Relaxed structures from a DFT study of Br on S's site in MoS2 (R3m)

They can include metastable forms and reference structures, such as a clean host or a free molecule. Learned potentials proposed many of the starting structures, and made any amorphous part.

A periodic cell (BrMo16S31, charge +1), relaxed in r2SCAN+rVV10 with forces of up to 0.14 eV/Å left:
48
Lattice="6.3508 -3.6667 -6.1949 0 7.3333 -6.1949 6.3508 3.6667 6.1949" pbc="T T T"
Mo 6.351 3.666 -12.385
Br 6.353 3.664 -7.985
Mo 3.183 1.837 -6.192
Mo 6.353 1.795 -6.222
Mo 9.521 1.837 -6.191
Mo 4.73 4.601 -6.222
Mo 7.972 4.601 -6.221
Mo 6.352 7.325 -6.191
S 6.351 3.666 -4.718
S 6.352 -1.833 -4.637
S 4.779 0.914 -4.645
S 7.925 0.913 -4.643
S 3.183 3.68 -4.644
S 9.521 3.68 -4.643
S 1.591 6.414 -4.64
S 4.755 6.403 -4.644
S 7.948 6.404 -4.642
S 11.114 6.414 -4.639
S 4.747 -0.887 -1.559
S 7.957 -0.887 -1.558
S 1.608 4.55 -1.556
S 11.097 4.551 -1.557
S 3.209 7.332 -1.558
S 6.351 7.327 -1.551
S 9.494 7.332 -1.56
S 3.181 1.835 -1.549
S 6.352 1.837 -1.542
S 9.523 1.835 -1.548
S 4.766 4.581 -1.543
S 7.938 4.58 -1.543
Mo 3.172 0.004 0.002
Mo 9.532 0.004 0.003
Mo 1.593 2.74 0.004
Mo 4.762 2.748 0.015
Mo 7.942 2.748 0.015
Mo 11.112 2.74 0.004
Mo 6.352 5.502 0.012
Mo 4.772 8.248 0.002
Mo 7.931 8.249 0.001
S 3.176 1.83 1.568
S 6.352 1.825 1.565
S 9.529 1.831 1.568
S 4.758 4.588 1.564
S 7.947 4.588 1.564
S 6.352 7.334 1.564
S 4.771 2.752 4.643
S 7.932 2.752 4.642
S 6.352 5.492 4.643

A periodic cell (BrMo16S31, charge -1), relaxed in r2SCAN+rVV10:
48
Lattice="6.3508 -3.6667 -6.1949 0 7.3333 -6.1949 6.3508 3.6667 6.1949" pbc="T T T"
Mo 6.353 3.66 -12.377
Br 6.355 3.649 -8.082
Mo 4.781 -0.941 -6.175
Mo 7.924 -0.938 -6.174
Mo 3.184 1.819 -6.188
Mo 6.361 1.774 -6.17
Mo 9.511 1.818 -6.186
Mo 4.776 4.601 -6.203
Mo 7.924 4.6 -6.204
Mo 3.179 7.316 -6.189
Mo 6.353 7.318 -6.177
Mo 9.524 7.315 -6.189
S 3.189 3.676 -4.654
S 6.351 3.65 -4.664
S 9.513 3.677 -4.653
S 6.352 -1.848 -4.607
S 4.768 0.901 -4.617
S 7.939 0.9 -4.608
S 1.59 6.407 -4.626
S 4.762 6.394 -4.623
S 7.942 6.394 -4.621
S 11.113 6.405 -4.628
S 4.765 -0.896 -1.565
S 7.938 -0.898 -1.566
S 6.352 1.81 -1.554
S 1.588 4.543 -1.55
S 6.352 7.306 -1.573
S 3.18 1.829 -1.527
S 9.522 1.829 -1.527
S 11.12 4.546 -1.542
S 4.769 4.571 -1.535
S 7.933 4.57 -1.541
S 3.197 7.331 -1.535
S 9.504 7.331 -1.535
S 4.773 10.072 -1.548
S 7.93 10.073 -1.549
Mo 4.788 2.733 0.022
Mo 7.916 2.736 0.022
Mo 6.356 5.492 0.018
Mo 4.799 8.236 0.012
Mo 7.905 8.236 0.012
S 3.182 1.815 1.57
S 6.353 1.814 1.593
S 9.522 1.816 1.57
S 4.76 4.58 1.57
S 7.944 4.58 1.574
S 6.352 7.325 1.598
S 6.353 5.479 4.635

A periodic cell (BrMo16S31, charge -1, atomic moments summing to 1.8 μB), relaxed in r2SCAN+rVV10:
48
Lattice="6.3508 -3.6667 -6.1949 0 7.3333 -6.1949 6.3508 3.6667 6.1949" pbc="T T T"
Br 6.35 3.672 -8.076
Mo 6.356 1.77 -6.183
Mo 4.682 4.609 -6.176
Mo 8.021 4.604 -6.176
S 6.35 3.675 -4.711
S 6.353 -1.831 -4.648
S 4.761 0.912 -4.633
S 7.944 0.911 -4.631
S 3.157 3.66 -4.627
S 9.547 3.662 -4.626
S 1.593 6.411 -4.646
S 4.763 6.43 -4.63
S 7.94 6.429 -4.631
S 11.112 6.411 -4.646
S 6.352 1.837 -1.555
S 1.597 4.563 -1.556
S 4.768 4.581 -1.554
S 7.935 4.58 -1.554
S 11.108 4.564 -1.553
S 3.201 7.326 -1.565
S 6.351 7.327 -1.555
S 9.501 7.327 -1.564
S 4.749 -0.899 -1.547
S 7.953 -0.9 -1.545
S 3.182 1.836 -1.548
S 9.522 1.836 -1.547
Mo 3.175 0.002 0.003
Mo 6.352 0.013 -0.002
Mo 9.531 0.002 0.004
Mo 1.592 2.746 0
Mo 11.114 2.746 0.002
Mo 4.777 2.751 0.006
Mo 7.929 2.751 0.006
Mo 3.182 5.498 -0.002
Mo 6.353 5.492 0.004
Mo 9.521 5.498 -0.003
Mo 4.769 8.242 -0.002
Mo 7.936 8.242 -0.002
Mo 6.352 10.996 -0.001
S 3.181 1.834 1.563
S 6.352 1.834 1.565
S 9.524 1.834 1.563
S 4.764 4.583 1.56
S 7.94 4.582 1.56
S 6.352 7.332 1.56
S 4.766 2.748 4.641
S 7.936 2.749 4.641
S 6.351 5.495 4.643

A periodic cell (BrMo16S31, charge -3), relaxed in r2SCAN+rVV10 with forces of up to 0.20 eV/Å left:
48
Lattice="6.3508 -3.6667 -6.1949 0 7.3333 -6.1949 6.3508 3.6667 6.1949" pbc="T T T"
Br 6.343 3.709 -8.059
S 4.776 0.891 -7.734
S 7.957 6.419 -7.732
Mo 4.78 -0.936 -6.176
Mo 7.924 -0.932 -6.181
Mo 3.179 1.839 -6.189
Mo 6.378 1.77 -6.162
Mo 9.505 1.837 -6.185
Mo 1.624 4.56 -6.187
Mo 4.641 4.584 -6.183
Mo 8.06 4.571 -6.181
Mo 11.076 4.558 -6.189
Mo 3.175 7.314 -6.175
Mo 6.344 7.333 -6.188
Mo 9.535 7.315 -6.173
S 6.351 3.687 -4.717
S 6.352 -1.849 -4.621
S 4.77 0.91 -4.62
S 7.936 0.896 -4.605
S 3.162 3.65 -4.588
S 9.543 3.652 -4.583
S 1.586 6.405 -4.621
S 4.762 6.412 -4.613
S 7.936 6.409 -4.619
S 11.116 6.402 -4.619
S 6.353 1.81 -1.563
S 1.591 4.55 -1.56
S 3.207 7.293 -1.605
S 9.495 7.298 -1.601
S 4.764 10.067 -1.554
S 7.936 10.069 -1.552
S 4.744 -0.911 -1.548
S 3.183 1.826 -1.534
S 9.524 1.825 -1.533
S 4.759 4.577 -1.541
S 7.946 4.568 -1.55
S 6.35 7.326 -1.54
Mo 4.801 2.734 0.014
Mo 7.907 2.733 0.014
Mo 6.361 5.479 0.01
Mo 6.348 10.984 0.007
S 3.186 1.827 1.576
S 6.352 1.813 1.592
S 9.52 1.827 1.581
S 4.761 4.58 1.563
S 7.945 4.575 1.569
S 6.35 7.336 1.559
S 6.349 5.478 4.641

A periodic cell (BrMo16S31, charge -3, atomic moments summing to 1.8 μB), relaxed in r2SCAN+rVV10 with forces of up to 0.14 eV/Å left:
48
Lattice="6.3508 -3.6667 -6.1949 0 7.3333 -6.1949 6.3508 3.6667 6.1949" pbc="T T T"
Br 6.362 3.664 -8.12
S 4.782 0.919 -7.714
Mo 6.467 1.763 -6.178
Mo 9.449 1.823 -6.183
Mo 4.677 4.641 -6.159
Mo 7.975 4.58 -6.192
Mo 12.689 7.326 -6.196
S 4.773 0.936 -4.654
S 6.329 3.665 -4.705
S 6.357 -1.829 -4.643
S 7.947 0.879 -4.567
S 3.151 3.657 -4.627
S 9.525 3.679 -4.624
S 1.591 6.425 -4.638
S 4.758 6.439 -4.608
S 7.94 6.414 -4.638
S 11.11 6.41 -4.635
S 1.589 -0.915 -1.554
S 4.749 -0.9 -1.566
S 7.948 -0.911 -1.551
S 0.006 1.83 -1.555
S 3.187 1.839 -1.556
S 6.355 1.828 -1.559
S 9.526 1.837 -1.553
S 1.613 4.54 -1.619
S 7.935 4.564 -1.589
S 3.193 7.325 -1.57
S 6.35 7.327 -1.56
S 9.501 7.334 -1.554
S 4.753 4.603 -1.527
Mo 3.195 0.008 0.004
Mo 6.335 0 0
Mo 9.544 0 0
Mo 4.778 2.745 0.006
Mo 11.114 2.74 0.006
Mo 1.605 2.761 0.001
Mo 7.933 2.758 0.001
Mo 6.401 5.494 0.002
Mo 9.476 5.494 -0.008
Mo 4.766 8.246 -0.002
Mo 7.925 8.243 0.007
S 4.761 4.602 1.542
S 3.188 1.839 1.568
S 6.358 1.833 1.566
S 9.523 1.835 1.568
S 7.946 4.572 1.585
S 6.342 7.338 1.569
S 4.765 2.74 4.63

A periodic cell (BrMo16S31, charge -2, atomic moments summing to 0.9 μB), relaxed in r2SCAN+rVV10 with forces of up to 0.20 eV/Å left:
48
Lattice="6.3508 -3.6667 -6.1949 0 7.3333 -6.1949 6.3508 3.6667 6.1949" pbc="T T T"
Br 6.347 3.632 -8.108
Mo 4.788 -0.94 -6.18
Mo 7.917 -0.937 -6.182
Mo 3.18 1.822 -6.191
Mo 6.36 1.78 -6.182
Mo 9.515 1.824 -6.19
Mo 4.721 4.601 -6.167
Mo 7.983 4.597 -6.164
Mo 3.176 7.313 -6.183
Mo 6.351 7.332 -6.179
Mo 9.532 7.314 -6.182
S 6.351 3.663 -4.672
S 6.352 -1.851 -4.611
S 4.772 0.906 -4.624
S 7.933 0.902 -4.618
S 3.17 3.661 -4.629
S 9.536 3.663 -4.626
S 1.587 6.404 -4.626
S 4.763 6.415 -4.611
S 7.941 6.415 -4.611
S 11.118 6.403 -4.625
S 6.352 1.809 -1.564
S 1.59 4.547 -1.556
S 6.351 7.313 -1.565
S 4.769 10.066 -1.551
S 7.934 10.067 -1.551
S 4.76 -0.912 -1.547
S 7.945 -0.914 -1.543
S 3.181 1.829 -1.529
S 9.522 1.829 -1.527
S 11.116 4.549 -1.549
S 4.766 4.576 -1.544
S 7.936 4.573 -1.548
S 3.192 7.324 -1.549
S 9.51 7.324 -1.548
Mo 4.801 2.737 0.014
Mo 7.904 2.739 0.015
Mo 6.356 5.489 0.012
Mo 4.781 8.233 0.011
Mo 7.923 8.233 0.012
Mo 6.351 10.986 0.008
S 3.182 1.824 1.565
S 6.352 1.821 1.595
S 9.522 1.825 1.568
S 4.761 4.578 1.566
S 7.943 4.577 1.57
S 6.352 7.327 1.586
S 6.352 5.473 4.63

A periodic cell (BrMo16S31, atomic moments summing to 0.9 μB), relaxed in r2SCAN+rVV10:
48
Lattice="6.3508 -3.6667 -6.1949 0 7.3333 -6.1949 6.3508 3.6667 6.1949" pbc="T T T"
Br 6.352 3.685 -8.045
Mo 6.359 1.755 -6.167
Mo 4.732 4.604 -6.215
Mo 7.972 4.602 -6.214
Mo 0.003 7.328 -6.195
Mo 3.181 7.329 -6.198
Mo 6.354 7.32 -6.197
Mo 9.527 7.328 -6.198
S 6.352 3.655 -4.709
S 6.354 -1.837 -4.643
S 4.76 0.899 -4.624
S 7.948 0.897 -4.622
S 3.181 3.667 -4.647
S 9.524 3.668 -4.647
S 1.595 6.408 -4.646
S 4.761 6.399 -4.641
S 7.945 6.399 -4.64
S 11.112 6.408 -4.646
S 4.754 -0.895 -1.566
S 7.951 -0.896 -1.565
S 1.595 4.554 -1.551
S 3.205 7.325 -1.555
S 6.352 7.32 -1.556
S 9.498 7.325 -1.555
S 3.183 1.832 -1.547
S 6.353 1.827 -1.549
S 9.523 1.832 -1.546
S 4.769 4.573 -1.546
S 7.936 4.573 -1.548
S 11.112 4.556 -1.547
Mo 1.594 2.736 0.005
Mo 4.773 2.74 0.011
Mo 7.935 2.741 0.012
Mo 11.114 2.736 0.006
Mo 3.176 5.492 0.002
Mo 6.355 5.489 0.008
Mo 9.527 5.493 0.002
Mo 4.774 8.242 -0.002
Mo 7.933 8.242 -0.002
S 3.182 1.82 1.564
S 6.354 1.816 1.565
S 9.525 1.821 1.565
S 4.764 4.578 1.563
S 7.943 4.578 1.564
S 6.353 7.33 1.564
S 4.77 2.746 4.64
S 7.935 2.747 4.639
S 6.352 5.492 4.643

A periodic cell (BrMo16S31, charge +1), relaxed in r2SCAN+rVV10 with forces of up to 0.16 eV/Å left:
48
Lattice="6.3508 -3.6667 -6.1949 0 7.3333 -6.1949 6.3508 3.6667 6.1949" pbc="T T T"
S 4.781 0.914 -7.755
S 7.926 0.912 -7.754
S 3.183 3.681 -7.755
S 9.521 3.68 -7.755
S 4.755 6.404 -7.754
S 7.95 6.404 -7.755
S 6.353 3.666 -7.682
Mo 3.188 1.839 -6.203
Mo 6.354 1.796 -6.179
Mo 9.518 1.839 -6.203
Mo 4.732 4.601 -6.179
Mo 7.973 4.602 -6.18
Mo 6.352 7.322 -6.203
S 6.353 -1.843 -4.651
S 1.581 6.419 -4.65
S 11.124 6.419 -4.651
S 4.751 0.885 -4.646
S 7.956 0.884 -4.644
S 3.146 3.668 -4.644
S 9.559 3.668 -4.644
S 4.746 6.443 -4.644
S 7.959 6.445 -4.645
Br 6.353 3.664 -4.411
S 3.176 1.83 -1.572
S 6.353 1.822 -1.559
S 9.53 1.831 -1.573
S 4.755 4.589 -1.558
S 7.95 4.59 -1.56
S 6.353 7.335 -1.57
Mo 3.17 0.002 -0.012
Mo 9.536 0.003 -0.012
Mo 1.59 2.739 -0.012
Mo 4.761 2.747 -0.014
Mo 7.945 2.747 -0.014
Mo 11.116 2.74 -0.013
Mo 6.353 5.504 -0.011
Mo 4.772 8.252 -0.011
Mo 7.933 8.253 -0.011
S 3.178 1.832 1.543
S 6.354 1.833 1.54
S 9.529 1.833 1.542
S 4.763 4.583 1.541
S 7.944 4.583 1.541
S 6.353 7.333 1.544
S 4.768 2.749 4.624
S 7.938 2.75 4.624
S 6.354 5.495 4.623
Mo 6.352 3.666 6.179

A periodic cell (BrMo16S31, charge -1), relaxed in r2SCAN+rVV10 with forces of up to 0.16 eV/Å left:
48
Lattice="6.3508 -3.6667 -6.1949 0 7.3333 -6.1949 6.3508 3.6667 6.1949" pbc="T T T"
S 7.907 0.925 -7.726
S 3.185 3.669 -7.732
S 6.322 3.654 -7.691
S 4.752 6.393 -7.738
Mo 7.996 4.609 -6.34
Mo 7.928 -0.925 -6.193
Mo 3.169 7.33 -6.192
Mo 6.351 7.32 -6.196
Mo 6.303 1.807 -6.148
Mo 4.738 4.576 -6.141
S 9.495 3.691 -4.677
S 1.567 6.412 -4.652
S 7.946 6.37 -4.688
S 11.105 6.406 -4.677
S 6.34 -1.85 -4.644
S 4.724 0.863 -4.617
S 7.943 0.9 -4.642
S 3.117 3.659 -4.633
S 4.75 6.436 -4.628
Br 6.148 3.546 -4.188
S 7.932 -0.88 -1.607
S 3.175 1.835 -1.553
S 9.515 1.845 -1.574
S 11.112 4.585 -1.553
S 3.204 7.309 -1.61
S 6.354 7.313 -1.573
S 6.342 1.814 -1.541
S 4.743 4.58 -1.546
S 7.936 4.584 -1.538
Mo 9.525 0.001 -0.035
Mo 4.767 2.747 0.005
Mo 7.931 2.741 0.001
Mo 11.101 2.735 -0.006
Mo 3.179 5.507 -0.001
Mo 6.333 5.489 0.004
Mo 9.524 5.487 0.011
Mo 4.765 8.239 -0.036
Mo 7.913 8.237 -0.011
S 9.517 1.811 1.549
S 3.17 1.832 1.558
S 6.349 1.817 1.561
S 4.747 4.586 1.569
S 7.924 4.574 1.562
S 6.32 7.329 1.551
S 4.764 2.75 4.604
S 7.943 2.747 4.635
S 6.346 5.505 4.629
Mo 6.34 3.662 6.172

A periodic cell (BrMo16S31, charge -1, atomic moments summing to 1.8 μB), relaxed in r2SCAN+rVV10:
48
Lattice="6.3508 -3.6667 -6.1949 0 7.3333 -6.1949 6.3508 3.6667 6.1949" pbc="T T T"
S 6.352 3.68 -7.681
Mo 3.177 1.835 -6.197
Mo 6.355 1.774 -6.213
Mo 4.683 4.606 -6.216
Mo 8.022 4.604 -6.215
S 6.353 -1.841 -4.659
S 1.582 6.416 -4.657
S 4.745 6.432 -4.652
S 7.961 6.432 -4.653
S 11.124 6.416 -4.656
S 4.762 0.895 -4.648
S 7.946 0.895 -4.647
S 3.147 3.662 -4.637
S 9.56 3.661 -4.636
Br 6.354 3.671 -4.305
S 4.764 -0.906 -1.567
S 7.94 -0.907 -1.565
S 3.183 1.837 -1.568
S 6.352 1.826 -1.554
S 9.521 1.837 -1.569
S 1.59 4.58 -1.572
S 4.758 4.586 -1.552
S 7.947 4.586 -1.552
S 11.114 4.581 -1.571
S 3.191 7.33 -1.576
S 6.352 7.327 -1.568
S 9.512 7.329 -1.576
Mo 3.173 0.001 -0.014
Mo 6.353 0.006 0.002
Mo 9.535 0.002 -0.014
Mo 1.59 2.746 -0.015
Mo 11.117 2.746 -0.015
Mo 4.775 2.751 -0.006
Mo 7.932 2.751 -0.006
Mo 3.177 5.501 -0.002
Mo 6.354 5.493 -0.003
Mo 4.77 8.245 -0.013
Mo 7.937 8.244 -0.013
S 3.178 1.835 1.544
S 9.529 1.835 1.544
S 6.353 7.332 1.546
S 6.353 1.834 1.554
S 4.765 4.583 1.553
S 7.941 4.583 1.553
S 4.763 2.748 4.622
S 7.941 2.748 4.623
S 6.352 5.499 4.623
Mo 6.353 3.663 6.173

A periodic cell (BrMo16S31, charge -3), relaxed in r2SCAN+rVV10 with forces of up to 0.12 eV/Å left:
48
Lattice="6.3508 -3.6667 -6.1949 0 7.3333 -6.1949 6.3508 3.6667 6.1949" pbc="T T T"
S 6.339 3.684 -7.674
S 7.919 6.409 -7.75
Mo 7.904 -0.922 -6.206
Mo 6.365 1.79 -6.188
Mo 9.499 1.839 -6.198
Mo 4.641 4.586 -6.225
Mo 8.028 4.567 -6.208
Mo 11.08 4.561 -6.201
Mo 3.158 7.322 -6.203
Mo 9.523 7.321 -6.202
S 7.945 6.416 -4.651
S 6.335 -1.845 -4.638
S 4.752 0.902 -4.644
S 7.936 0.89 -4.624
S 3.137 3.648 -4.609
S 9.544 3.64 -4.596
S 1.565 6.408 -4.649
S 4.725 6.417 -4.646
S 11.107 6.406 -4.645
Br 6.338 3.638 -4.254
S 4.748 -0.915 -1.571
S 3.172 1.837 -1.56
S 6.338 1.81 -1.575
S 9.505 1.833 -1.563
S 1.57 4.573 -1.581
S 4.747 4.58 -1.553
S 7.93 4.572 -1.562
S 11.112 4.587 -1.564
S 3.177 7.321 -1.594
S 6.334 7.323 -1.558
S 9.492 7.319 -1.596
Mo 6.327 0.005 0.007
Mo 12.682 -0.006 -0.018
Mo 4.791 2.742 -0.001
Mo 7.89 2.74 -0.003
Mo 11.123 2.741 -0.012
Mo 6.348 5.479 0.007
Mo 9.506 5.507 -0.004
Mo 7.941 8.229 -0.009
S 3.166 1.839 1.547
S 9.513 1.838 1.549
S 6.338 1.82 1.582
S 4.744 4.588 1.56
S 7.933 4.579 1.567
S 6.338 7.327 1.558
S 4.746 2.736 4.619
S 7.921 2.74 4.62
S 6.337 5.487 4.609

A periodic cell (BrMo16S31, charge -3, atomic moments summing to 1.8 μB), relaxed in r2SCAN+rVV10 with forces of up to 0.14 eV/Å left:
48
Lattice="6.3508 -3.6667 -6.1949 0 7.3333 -6.1949 6.3508 3.6667 6.1949" pbc="T T T"
S 4.778 0.936 -7.751
S 9.51 3.678 -7.756
S 6.337 3.669 -7.694
S 7.936 6.4 -7.743
Mo 6.452 1.778 -6.226
Mo 9.449 1.826 -6.204
Mo 4.682 4.628 -6.246
Mo 7.962 4.576 -6.177
Mo 6.336 7.329 -6.195
S 6.357 -1.835 -4.664
S 4.792 0.919 -4.683
S 1.582 6.421 -4.662
S 7.953 0.881 -4.595
S 3.157 3.665 -4.644
S 9.554 3.661 -4.624
S 4.742 6.428 -4.644
S 7.952 6.434 -4.643
S 11.122 6.413 -4.647
Br 6.389 3.679 -4.214
S 4.761 -0.901 -1.591
S 3.191 1.84 -1.579
S 6.362 1.825 -1.564
S 9.519 1.835 -1.573
S 1.595 4.55 -1.633
S 7.952 4.573 -1.579
S 6.341 7.324 -1.57
S 9.504 7.321 -1.579
S 4.757 4.606 -1.539
Mo 3.186 0.005 -0.022
Mo 9.546 -0.001 -0.01
Mo 4.782 2.75 -0.011
Mo 11.123 2.745 -0.024
Mo 1.599 2.762 -0.023
Mo 7.934 2.764 -0.005
Mo 6.4 5.491 0.001
Mo 9.491 5.496 0.003
Mo 4.767 8.248 -0.013
Mo 7.929 8.239 -0.015
S 3.183 1.841 1.539
S 9.534 1.841 1.546
S 4.75 4.604 1.532
S 6.354 1.832 1.556
S 7.945 4.573 1.587
S 6.352 7.333 1.554
S 4.756 2.74 4.614
S 7.938 2.747 4.615
S 6.358 5.495 4.615
Mo 6.337 3.658 6.169

A periodic cell (BrMo16S31, charge -2, atomic moments summing to 1 μB), relaxed in r2SCAN+rVV10:
48
Lattice="6.3508 -3.6667 -6.1949 0 7.3333 -6.1949 6.3508 3.6667 6.1949" pbc="T T T"
S 7.908 0.912 -7.744
S 6.331 3.664 -7.697
Mo 4.772 -0.933 -6.195
Mo 7.896 -0.935 -6.196
Mo 3.179 1.817 -6.188
Mo 6.311 1.782 -6.182
Mo 9.516 1.824 -6.188
Mo 4.698 4.604 -6.213
Mo 7.983 4.596 -6.23
Mo 3.163 7.323 -6.197
Mo 6.326 7.33 -6.179
Mo 9.523 7.321 -6.202
Mo 12.678 7.324 -6.204
S 1.562 6.404 -4.65
S 6.334 -1.855 -4.622
S 4.738 0.882 -4.616
S 7.923 0.89 -4.64
S 3.138 3.659 -4.639
S 9.534 3.66 -4.642
S 4.732 6.423 -4.627
S 7.939 6.417 -4.646
S 11.106 6.403 -4.643
Br 6.326 3.622 -4.244
S 4.747 -0.915 -1.566
S 7.917 -0.909 -1.56
S 6.33 1.81 -1.558
S 11.105 4.568 -1.568
S 3.175 7.323 -1.564
S 6.337 7.312 -1.574
S 9.504 7.323 -1.56
S 7.921 10.075 -1.561
S 3.165 1.836 -1.546
S 9.503 1.836 -1.548
S 4.74 4.571 -1.548
S 7.927 4.579 -1.534
Mo 4.78 2.738 0.01
Mo 7.889 2.738 0.008
Mo 6.325 5.486 0.011
Mo 4.767 8.235 -0.011
Mo 7.908 8.231 -0.01
S 9.509 1.827 1.548
S 3.159 1.83 1.552
S 6.334 1.816 1.59
S 4.745 4.578 1.575
S 7.925 4.58 1.562
S 6.334 7.324 1.57
S 4.75 2.739 4.618
S 6.332 5.485 4.615

A periodic cell (BrMo16S31, charge -2, atomic moments summing to 2.6 μB), relaxed in r2SCAN+rVV10:
48
Lattice="6.3508 -3.6667 -6.1949 0 7.3333 -6.1949 6.3508 3.6667 6.1949" pbc="T T T"
S 6.347 3.661 -7.694
S 4.752 6.412 -7.746
Mo 6.315 1.765 -6.225
Mo 9.521 1.816 -6.185
Mo 4.707 4.583 -6.209
Mo 7.985 4.622 -6.224
Mo 6.353 7.323 -6.184
S 6.337 -1.848 -4.656
S 7.918 0.893 -4.653
S 11.107 6.411 -4.656
S 4.746 0.884 -4.635
S 3.138 3.653 -4.632
S 9.531 3.657 -4.644
S 1.568 6.407 -4.645
S 4.734 6.422 -4.65
S 7.947 6.43 -4.635
Br 6.335 3.664 -4.219
S 7.925 -0.907 -1.574
S 3.169 1.828 -1.565
S 9.501 1.833 -1.567
S 1.579 4.574 -1.572
S 11.088 4.567 -1.581
S 3.173 7.317 -1.562
S 6.34 7.315 -1.566
S 9.507 7.325 -1.556
S 7.928 10.067 -1.574
S 6.333 1.818 -1.549
S 4.743 4.579 -1.545
S 7.929 4.583 -1.544
Mo 3.147 -0.006 -0.01
Mo 9.509 -0.002 -0.013
Mo 1.576 2.738 -0.016
Mo 7.915 2.747 -0.001
Mo 11.098 2.745 -0.015
Mo 4.757 2.751 0.001
Mo 6.334 5.489 0.007
Mo 9.524 5.485 0.007
Mo 4.766 8.234 -0.01
Mo 7.912 8.24 -0.005
Mo 6.349 10.979 -0.017
S 3.16 1.827 1.547
S 9.512 1.829 1.544
S 6.337 1.826 1.562
S 4.752 4.573 1.568
S 7.928 4.578 1.563
S 6.337 7.324 1.559
S 4.747 2.74 4.629
S 6.335 5.488 4.625

A periodic cell (BrMo16S31, atomic moments summing to 0.9 μB), relaxed in r2SCAN+rVV10:
48
Lattice="6.3508 -3.6667 -6.1949 0 7.3333 -6.1949 6.3508 3.6667 6.1949" pbc="T T T"
S 3.185 3.669 -7.757
S 4.763 6.399 -7.762
S 7.945 6.399 -7.763
S 6.353 3.659 -7.692
Mo 3.185 1.83 -6.207
Mo 6.362 1.759 -6.239
Mo 4.734 4.605 -6.188
Mo 7.974 4.604 -6.187
Mo 6.355 7.316 -6.202
S 6.355 -1.845 -4.665
S 4.769 0.888 -4.661
S 7.945 0.887 -4.656
S 3.148 3.661 -4.654
S 9.561 3.66 -4.654
S 1.583 6.412 -4.659
S 11.126 6.412 -4.66
S 4.751 6.439 -4.642
S 7.959 6.439 -4.643
Br 6.355 3.703 -4.347
S 3.184 1.824 -1.577
S 6.355 1.812 -1.561
S 9.525 1.825 -1.577
S 1.595 4.563 -1.588
S 4.757 4.58 -1.559
S 7.952 4.58 -1.561
S 11.115 4.567 -1.584
S 3.171 7.336 -1.562
S 6.354 7.326 -1.578
Mo 3.178 -0.006 -0.018
Mo 9.533 -0.005 -0.018
Mo 1.593 2.735 -0.024
Mo 4.771 2.738 -0.016
Mo 7.941 2.739 -0.016
Mo 11.119 2.735 -0.025
Mo 3.171 5.494 -0.013
Mo 6.357 5.49 -0.016
Mo 4.774 8.244 -0.02
Mo 7.936 8.244 -0.019
S 3.179 1.826 1.535
S 6.355 1.823 1.542
S 9.532 1.826 1.535
S 4.766 4.576 1.538
S 7.943 4.575 1.54
S 6.354 7.326 1.538
S 4.766 2.743 4.617
S 7.942 2.743 4.618
S 6.355 5.489 4.613
Mo 6.355 3.659 6.169

A periodic cell (BrMo32S63, charge -1, atomic moments summing to 1.7 μB), relaxed in r2SCAN+rVV10:
96
Lattice="-12.7017 0 0 -6.3508 -11 0 -6.3508 -3.6667 12.3898" pbc="T T T"
Mo -19.053 -11.001 0.007
Mo -15.878 -11 0.009
Mo -9.527 -10.998 0.01
Mo -17.465 -8.251 0.01
Mo -14.293 -8.252 0.019
Mo -11.112 -8.252 0.02
Mo -7.941 -8.251 0.009
Mo -12.703 -5.501 0.02
Mo -9.524 -5.498 0.015
Mo -6.351 -5.501 0.011
Mo -3.18 -5.499 0.015
Mo -14.29 -2.75 0.01
Mo -11.115 -2.75 0.009
Mo -7.94 -2.75 0.01
Mo -4.765 -2.751 0.01
Mo -6.352 -0.004 0.014
S -15.881 -9.17 1.569
S -12.702 -9.17 1.573
S -9.524 -9.169 1.57
S -6.352 -9.17 1.565
S -14.293 -6.416 1.573
S -11.112 -6.416 1.573
S -7.937 -6.419 1.566
S -4.766 -6.419 1.567
S -12.702 -3.665 1.569
S -9.526 -3.665 1.566
S -6.352 -3.667 1.565
S -3.177 -3.665 1.566
S -11.116 -0.917 1.566
S -7.941 -0.919 1.566
S -4.762 -0.919 1.566
S -1.587 -0.916 1.565
S -15.861 -11.004 4.632
S -12.702 -11.006 4.639
S -9.541 -11.004 4.63
S -14.291 -8.25 4.637
S -11.114 -8.25 4.639
S -17.461 -8.239 4.635
S -7.941 -8.241 4.636
S -15.881 -5.498 4.637
S -12.702 -5.5 4.638
S -9.52 -5.497 4.637
S -6.351 -5.504 4.645
S -14.299 -2.757 4.63
S -11.104 -2.757 4.631
S -7.938 -2.752 4.643
S -4.763 -2.752 4.643
S -19.048 -10.998 4.712
Mo -15.873 -12.832 6.198
Mo -9.532 -12.831 6.197
Mo -17.396 -10.052 6.183
Mo -14.284 -10.086 6.192
Mo -11.12 -10.088 6.192
Mo -8.005 -10.061 6.181
Mo -19.052 -7.334 6.201
Mo -15.876 -7.325 6.191
Mo -12.703 -7.335 6.19
Mo -9.528 -7.325 6.19
Mo -14.296 -4.585 6.19
Mo -11.109 -4.587 6.189
Mo -7.933 -4.581 6.194
Mo -4.769 -4.582 6.195
Mo -12.705 -1.904 6.176
Mo -6.351 -1.839 6.194
S -12.702 -11.002 7.747
S -14.287 -8.248 7.743
S -11.118 -8.248 7.742
S -7.958 -8.238 7.748
S -15.877 -5.499 7.748
S -12.703 -5.502 7.74
S -9.526 -5.499 7.747
S -11.11 -2.77 7.748
S -15.85 -11.001 7.756
S -9.552 -11.001 7.757
S -17.447 -8.234 7.751
S -6.351 -5.501 7.753
S -14.296 -2.768 7.75
S -7.938 -2.751 7.751
S -4.765 -2.753 7.752
Br -19.047 -10.995 8.115
S -22.225 -12.832 10.845
S -15.881 -12.832 10.844
S -12.702 -12.833 10.844
S -14.289 -10.084 10.844
S -11.114 -10.084 10.844
S -19.052 -7.338 10.846
S -15.877 -7.334 10.844
S -12.702 -7.334 10.845
S -9.527 -7.334 10.846
S -17.464 -4.584 10.843
S -14.289 -4.584 10.844
S -11.114 -4.585 10.845
S -7.94 -4.585 10.844
S -19.053 -12.84 10.859
S -20.647 -10.081 10.859
S -17.458 -10.08 10.86
